{"compound": "Zr2VB4", "space_group": "Immm", "system": "+1.2% biaxial strain parallel to (001)", "method": "HSE06", "volume [Å^3/atom]": 11.0}
{"compound": "Ba2IrO4", "space_group": "I4/mmm", "system": "+1% biaxial strain in the (110) plane", "method": "r2SCAN", "unit-cell edge length a [Å]": 4.016, "unit-cell edge length c [Å]": 13.49, "crystal density [g/cm3]": 8.105, "average nearest-neighbor distance [Å]": 2.230, "minimum first-shell coordination distance d_min of Ba [Å]": 2.727, "maximum distance from Ba to its first-shell neighbors [Å]": 2.867, "lab value": "unstrained Ba2IrO4 (K2NiF4-type layered perovskite, tetragonal, I4/mmm): a = 4.03, c = 13.333 Å"}
{"compound": "SiSe", "space_group": "Cmc21", "method": "rVV10", "volume [Å^3/atom]": 24.8}
{"compound": "InGa3N3As", "space_group": "Cm", "system": "+3% biaxial strain parallel to (010)", "method": "HSE06", "computed electronic band gap [eV]": 0.00}
{"compound": "La2Pd2GeAs", "space_group": "P-6m2", "system": "under an applied pressure of 1 GPa", "method": "BEEF-vdW", "electronic DOS in a window of about ±0.2 eV centered on the Fermi energy [states/eV per atom]": 0.622}
{"compound": "Zn2LaPtGa", "space_group": "I4mm", "method": "PBEsol", "ΔH_f [eV per atom]": -0.64}
{"compound": "CsNaHgSe2", "space_group": "I-4m2", "method": "WC", "elastic constant C13 [GPa]": 12.66, "elastic constant C33 [GPa]": 28.45, "elastic constant C44 [GPa]": 9.62, "isotropic Poisson ratio (VRH)": 0.263, "longitudinal acoustic velocity (polycrystalline average) [km/s]": 2.553, "polycrystalline transverse sound velocity [km/s]": 1.449}
{"compound": "TaNb3C3", "space_group": "R3m", "method": "HSE12s", "electronic DOS in a window of about ±0.2 eV centered on the Fermi energy [states/eV per atom]": 0.158}
{"compound": "SrCaAu2Ga2", "space_group": "P-3m1", "method": "r²SCAN+D3(BJ)-ATM+SOC", "ΔH_f [eV per atom]": -0.75}
{"compound": "LiNb3O8", "space_group": "Cm", "method": "DD-RSH-CAM", "computed direct gap E_g,dir [eV]": 5.074, "lab value": "LiNb3O8 (P21/c): band gap = 3.89 eV (powder, optical absorption edge)"}
{"compound": "Cd3ZnO4", "space_group": "Pm", "system": "+3.6% shear deformation between [001] and [010]", "method": "mBJ", "computed direct gap E_g,dir [eV]": 1.627, "lab value": "unstrained Cd3ZnO4 (alloy, Fm-3m): optical gap = 2.8 eV"}
{"compound": "Sc2TiN", "space_group": "Immm", "method": "PBEsol", "ΔH_f [eV per atom]": -1.02}
{"compound": "BaPdCdGa", "space_group": "R3m", "system": "uniaxially strained by -1% along [0001]", "method": "r2SCAN", "volume [Å^3/atom]": 26.4}
{"compound": "In3AlPSb3", "space_group": "Amm2", "method": "PBEsol", "min. optical phonon freq. at Γ (imag. as negative) [cm^-1]": 34.06}
{"compound": "CrB4", "space_group": "Immm", "system": "+1.6% biaxial strain parallel to (001)", "method": "HSE06", "electronic DOS in a window of about ±0.2 eV centered on the Fermi energy [states/eV per atom]": 0.081, "strain energy [meV atom⁻¹]": 7.889, "direction-averaged in-plane stress σ_ip (positive for tension) [GPa]": 10.44}
{"compound": "CdZn3O4", "space_group": "P-4m2", "method": "B3LYP", "computed direct gap E_g,dir [eV]": 2.179, "lab value": "CdZn3O4 (alloy, P63mc): band gap = 2.46 eV (film, near-band-edge luminescence)"}
{"compound": "gamma′-GaSe", "space_group": "R-3m", "system": "at 3 GPa", "method": "r²SCAN+D3(BJ)", "volume [Å^3/atom]": 22.8, "lab value": "GaSe (P63/mmc) at ambient pressure: volume = 24.24 Å³/atom (diffraction)"}
{"compound": "ScTi4Cu", "space_group": "P4/mmm", "method": "vdW-DF2", "electronic DOS in a window of about ±0.2 eV centered on the Fermi energy [states/eV per atom]": 1.009}
{"compound": "Lu3N2", "space_group": "P-3m1", "method": "PBEsol", "ρ(300 K) [micro-ohm cm]": 19.0}
{"compound": "Y3C", "space_group": "R-3c", "method": "r²SCAN+SOC", "electronic DOS in a window of about ±0.2 eV centered on the Fermi energy [states/eV per atom]": 1.373}
{"compound": "HfSnPtSe6", "space_group": "R3", "system": "under an applied pressure of 3 GPa", "method": "r²SCAN+D3(BJ)", "relative volume variation [%]": -7.698}
{"compound": "K2HgBr3Cl", "space_group": "Cm", "method": "HSE06", "computed direct gap E_g,dir [eV]": 3.554}
{"compound": "Hf2TeSe", "space_group": "Imma", "method": "r2SCAN", "remark": "doubtful: it includes the strain energy of another functional's geometry", "energy relative to the composition-weighted average of HfTe and HfSe in their P4/nmm forms [meV atom⁻¹]": 7.738}
{"compound": "Ca4P2ClI", "space_group": "R-3m", "method": "PET-OMat-S (machine-learned potential)", "remark": "without LO-TO splitting", "highest optical phonon frequency at Γ [cm^-1]": 305}
{"compound": "CdLuAsS", "space_group": "R3m", "method": "sX-LDA", "volume [Å^3/atom]": 28.0}
{"compound": "HfSnO4", "space_group": "Cmmm", "system": "at 3 GPa", "method": "PBEsol", "computed direct gap E_g,dir [eV]": 2.400}
{"compound": "YCoAl2", "space_group": "Cmcm", "system": "+1% uniaxial strain along [100]", "method": "PBEsol", "remark": "without LO-TO splitting", "highest optical phonon frequency at Γ [cm^-1]": 349}
{"compound": "BaInFeF6", "space_group": "P3m1", "method": "HSE06", "net magnetic moment μ [μ_B/atom]": 0.56}
{"compound": "La2Ni2O3N", "space_group": "Fmmm", "method": "r²SCAN+rVV10", "volume [Å^3/atom]": 13.0}
{"compound": "Zr2TiMnAl3", "space_group": "P6mm", "method": "SevenNet-l3i5 (machine-learned potential)", "isotropic Poisson ratio (VRH)": 0.315, "longitudinal acoustic velocity (polycrystalline average) [km/s]": 6.221, "polycrystalline transverse sound velocity [km/s]": 3.230, "elastic-constant Debye temperature T_D [K]": 412.4}
{"compound": "InBiSe2", "space_group": "R3m", "method": "PBE0", "computed direct gap E_g,dir [eV]": 1.355}
{"compound": "B5P3Sb2", "space_group": "R3m", "system": "+1% biaxial strain parallel to (0001)", "method": "HSE06", "computed electronic band gap [eV]": 0.78}